r2SCAN predicts that L10 IrMn (No. 123) has a cell volume per atom of 13.6 A^3/atom. In the lab, IrMn (P4/mmm) shows a volume of 13.53 Å³/atom (diffraction).